Computed values

We ran optB88-vdW on ordered In0.5Ga0.5P0.25As0.75 (space group R3m) and found that its volume is 26 Å3/atom.
We ran PBE on Co3NiSi8 (space group R-3m) (+0.5% uniaxial strain along [11-20]) and found that its volume is 13 Å3/atom.
We ran MACE-MPA-0 (machine-learned potential) on tetragonal strontium nickel tungstate and found that its volume is 13 Å3/atom. In experiments on Sr2NiWO6 (I4/m), the volume is 12.22 Å³/atom (diffraction).
We ran PET-MAD-S 1.6 (machine-learned potential) on cubic potassium hexabromostannate and found that its volume is 33 Å3/atom.